Computed values

Within HSEsol, alpha-Ge is found to have a theoretical minimum direct band gap of 0.193 eV.
Zn2MgO3 (space group #164) was studied in HSEsol, where its theoretical minimum direct band gap equals 3.382 eV. As measured, Zn2MgO3 (alloy, P63mc) has a band gap of 3.99 eV (film, optical transmission).